Simulation summary

KIO<sub>3</sub> in P2<sub>1</sub>2<sub>1</sub>2<sub>1</sub>, #19 | DFT-r2SCAN | volume 17.9 Å^3/atom; vs experimental value: KIO3 (P1): volume 17.78 Å³/atom (diffraction)
TaI2BrF6 in P1 | DFT-HSE06 | calculated band-gap energy 2.67 eV
NdAgPo<sub>2</sub> in P2<sub>1</sub>2<sub>1</sub>2<sub>1</sub>, #19 | DFT-HSE06 (remark: 4f levels left out) | calculated smallest valence-to-conduction band separation at the same k-point 1.11 eV
K<sub>2</sub>GeCl<sub>6</sub> in P6<sub>3</sub>mc, #186 | DFT-r2SCAN (remark: without LO-TO splitting) | top zone-centre optical mode 341 cm⁻¹
SrAl2Te4 in I422 | DD-r2SCANH with spin-orbit coupling | DD-r²SCANH E<sub>g</sub>(min. direct) − E<sub>g</sub>(fundamental) 0.35 eV
CoBeB<sub>3</sub> in Pmn2<sub>1</sub>, #31 | DFT-r2SCAN | volume 7.6 Å^3/atom
Pb<sub>3</sub>GeS<sub>4</sub> in P-1, #2 | DFT-r2SCAN | total magnetic moment per atom 0.00 μB/atom
BaAg<sub>2</sub>MgV<sub>2</sub>O<sub>8</sub> in P-3, #147 | r2SCAN, of the electrons alone, at long wavelengths | optical index n 2.052 | birefringence Δn 0.017
Y5Rh3 in P63/mcm | DFT-r2SCAN | majority-minus-minority spin polarisation of the current 0.0 % | smallest unscreened plasma frequency for any polarisation direction 2.13 eV | largest plasma energy ħω_p along any direction 2.76 eV | resistivity–mean free path product 23.0 10⁻¹⁶ Ω m² | ρλ figure of merit along the optimum axis 16.0 10⁻¹⁶ Ω m² | (ρλ)_max (worst axis) 29.6 10⁻¹⁶ Ω m²
SnHSI in C2/m, #12 | optB86b-vdW | calculated band-gap energy 1.43 eV
Li<sub>2</sub>AuGe in F-43m, #216 | DFT-PBEsol | logarithmically averaged phonon energy ħω_log 11.9 meV | defect-free London length λ<sub>L</sub> 35 nm | ξ<sub>clean</sub> 1493 nm | electron–phonon coupling constant times mean square phonon energy 198 meV²
Hf<sub>3</sub>Te<sub>2</sub> in I4/mmm, #139 | r2SCAN+D4 | total magnetic moment per atom 0.00 μB/atom
thortveitite-type Mg<sub>2</sub>As<sub>2</sub>O<sub>7</sub> | DFT-r2SCAN | volume 11.8 Å^3/atom; vs experimental value: volume 11.77 Å³/atom (diffraction)
LuScS2 in P63/mmc | DFT-r2SCAN | heat of formation -2.06 eV atom⁻¹
RuBe<sub>3</sub> in Pmmn, #59 | DFT-r2SCAN | volume 9.2 Å^3/atom
Mg3TeO6 in R-3 | DFT-r2SCAN | volume 11.0 Å^3/atom
BiSb in R-3m, #166 | DFT-r2SCAN | calculated density 8.00 g/cc | E<sub>hull</sub> (compound itself excluded from the hull) 27 meV atom⁻¹ | E<sub>coh</sub> 2.40 eV atom⁻¹ | electronic DOS g(E<sub>F</sub>) 0.09 per eV per atom; vs experimental value: density 8.392 g/cm³ (284.15 K, specific gravity of Bi-Sb alloy)
SnTa<sub>2</sub>MoS<sub>6</sub> in P-6m2, #187 | DFT (LDA) | volume 18.4 Å^3/atom
tetragonal BaCu<sub>2</sub>S<sub>2</sub> | r2SCAN+rVV10 | calculated density 5.81 g/cc | E<sub>hull</sub> (compound itself excluded from the hull) 8 meV atom⁻¹ | E<sub>coh</sub> 4.46 eV atom⁻¹
Ca<sub>4</sub>Ni<sub>7</sub>Ge<sub>6</sub> in Im-3m, #229 | DFT-r2SCAN | volume 16.2 Å^3/atom
Cs2PdCl6 in Fm-3m | the Bethe-Salpeter equation (on r2SCAN's bands) | BSE binding energy of the lowest singlet exciton 1.561 eV | energy of the first bright exciton relative to the lowest singlet exciton 1057 meV | first bright exciton's total oscillator strength 0.74 per nm³ | ΔE<sub>ST</sub> 337.5 meV
cubic antiperovskite Ca3GeO in Pm-3m | DFT-HSE06 | calculated smallest valence-to-conduction band separation at the same k-point 0.48 eV; vs experimental value: Ca3GeO (Imma): band gap 0.8 eV (powder, diffuse reflectance)
TlSe<sub>3</sub>Cl in P2, #3 | r2SCAN+rVV10 | heat of formation -0.44 eV atom⁻¹
Pr3AgO6 in P-1 | DFT-r2SCAN (remark: 4f levels left out) | calculated band-gap energy 1.45 eV